Simulation summary

Q: What does r2SCAN+SOC give for NbN (R3m)?
A: The average volume per atom is 10.8 A^3/atom.
As measured, NbN (Fm-3m) has a volume of 10.50 Å³/atom (diffraction).

Q: What does PET-OMAD-S (machine-learned potential) give for Pb$_2$Mg$_2$S$_3$Se (#166)?
A: The average volume per atom is 22.0 A^3/atom.

Q: What does r2SCAN meta-GGA give for InSbO$_3$ (#160) (pressurized to 1.5 GPa)?
A: The average volume per atom is 15.5 A^3/atom.

Task: estimate the r2SCAN+rVV10 result for Ti$_2$NbCN$_2$ (#44).
Answer: average volume per atom 10.1 A^3/atom

Task: estimate the AM05 result for CsPbSb (#186).
Answer: average volume per atom 42.9 A^3/atom

Task: estimate the SOGGA result for YFe2Ga2C (P4/mmm) (-3% biaxial strain in the (001) plane).
Answer: average volume per atom 12.6 A^3/atom

Q: What does DFT (PBEsol) give for Mg$_2$NiAu$_4$ (#139)?
A: The average volume per atom is 17.0 A^3/atom.

Task: estimate the r2SCAN meta-GGA result for MgZn$_4$O$_5$ (#139) ((100)-plane biaxial strain: -0.75%).
Answer: average volume per atom 9.6 A^3/atom